Computed values

## Ni2Al (Cmc21), at 2.5 GPa
MACE-MPA-0 (machine-learned potential) results
remark: without LO-TO splitting
top optical phonon: 356 cm-1

## Pd4VTa3 (I4mm, #107)
LDA results
remark: doubtful: it includes the strain energy of another functional's geometry
energy of formation: -0.29 eV/atom

## delafossite AlCuO2 (R-3m, #166), -1% biaxial strain parallel to (11-20)
PBEsol results
remark: without LO-TO splitting
top optical phonon: 776 cm-1
experimental value: unstrained AlCuO2 (delafossite, R-3m): highest zone-centre phonon 767 cm⁻¹ (powder, Raman spectroscopy)

## Nb2ZrHf3N6 (P-6m2, #187)
MACE-MPA-0 (machine-learned potential) results
energy of formation: -1.55 eV/atom

## AlScO3 (R3c, #161)
r2SCAN results
elastic Debye temperature: 806.5 K

## cubic TiC
optB88-vdW results
volume: 10.2 Å³/atom
experimental value: volume 10.13 Å³/atom (diffraction)

## IrCu3Al8 (P422, #89)
PET-OMAD-S (machine-learned potential) results
volume: 14.8 Å³/atom

## Ti3S2Se4 (P3m1), -1% biaxial strain in the (0001) plane
BEEF-vdW results
density of states within about 0.2 eV of the Fermi level: 0.300 states/eV per atom
energy relative to the unstrained cell: 2.083 meV/atom
mean in-plane stress, positive in tension: -1.249 GPa

## BaAsF (Cmcm), +2% biaxial strain in the (001) plane
LDA results
remark: doubtful
density of states within about 0.2 eV of the Fermi level: 0.173 states/eV per atom

## Pt3RhCu2Al6 (I4mm), +1% biaxial strain in the (001) plane
r2SCAN results
volume: 13.9 Å³/atom

## Ti4As4Te3Se (C2, #5)
r2SCAN results
volume: 19.7 Å³/atom

## CaSrO2 (R-3m, #166)
HSE06 results
theoretical smallest direct gap: 5.196 eV

## Bi2EuO4I (P4/mmm, #123)
HSE06 results
net moment: 0.75 μB/atom

## Li8SF6 (R-3, #148)
r²SCAN+D4 results
energy of formation: -2.76 eV/atom

## AlSc2Ga2N5 (R3m, #160), pressure: 6 GPa
TASK results
theoretical smallest direct gap: 2.233 eV

## LiH (R3m), -1.5% biaxial strain in the (0001) plane
BEEF-vdW results
theoretical band gap: 3.67 eV

## NiAu4Ag (P4/mmm)
MACE-MPA-0 (machine-learned potential) results
elastic constant C44: 40.64 GPa
Poisson's ratio (Hill average): 0.393
longitudinal speed of sound in a polycrystal: 3.224 km/s
transverse speed of sound in a polycrystal: 1.353 km/s
elastic Debye temperature: 177.8 K

## VYOSe2 (C2/m, #12)
AM05 results
density of states within about 0.4 eV of the Fermi level: 0.600 states/eV per atom
spin polarisation near the Fermi level: 93.84 %
largest spin moment on one atom: 1.992 μB

## Pt5Sn2 (P4/mmm)
MACE-MPA-0 (machine-learned potential) results
lowest optical phonon at the zone centre (negative if imaginary): 55.24 cm⁻¹

## BiZnRbF6 (P312, #149)
PET-MAD-S 1.6 (machine-learned potential) results
remark: without LO-TO splitting
top optical phonon: 430 cm-1

## ReFeB2 (Amm2), on the lattice of MnFeB2
r2SCAN results
density of states within about 0.2 eV of the Fermi level: 0.423 states/eV per atom
mean Fermi velocity: 4.387 10⁵ m/s
spin polarisation near the Fermi level: -37.14 %
largest spin moment on one atom: 1.850 μB

## AlGa5P6 (Pmm2, #25)
r2SCAN results
density: 3.826 g/cm³
mean distance to the nearest neighbour: 2.361 Å
lattice constant a: 3.859 Å
lattice constant b: 11.58 Å
lattice constant c: 5.455 Å
mean distance from the P site to its 4 nearest neighbours: 2.363 Å

## ZnCdMg2O4 (P-4m2, #115), +2% biaxial strain parallel to (001)
sX-LDA results
theoretical band gap: 2.78 eV

## Cu2BaS2 (I41/amd, #141), -3% biaxial strain parallel to (001)
r2SCAN results
strain normal to the (001) plane: 1.888 %

## InFe3 (Pm-3m, #221)
MACE-MPA-0 (machine-learned potential) results
lowest optical phonon at the zone centre (negative if imaginary): 104.6 cm⁻¹

## Bi2CdK4 (R-3m, #166)
PBEsol results
energy of formation: -0.34 eV/atom

## Al2InScN4 (P2/m, #10)
r2SCAN results
volume: 10.1 Å³/atom

## Mg5Se2STe2 (Cm)
r2SCAN results
mean distance from Se to its 4 nearest neighbours: 2.591 Å
mean distance from S to its 4 nearest neighbours: 2.495 Å

## Ga2In3P2Sb3 (C2, #5)
r²SCAN+D3(BJ) results
energy of formation: -0.27 eV/atom

## Ba3GeO5 (P-43m, #215)
TM results
mean electron mass: 0.41 m_e

## Sn4GeSi3 (Cm, #8)
r²SCAN+rVV10 results
remark: doubtful
mean electron mass: 0.13 m_e

## RuCaO4 (I41/a, #88), -0.5% biaxial strain parallel to (001)
PBEsol results
volume: 12.6 Å³/atom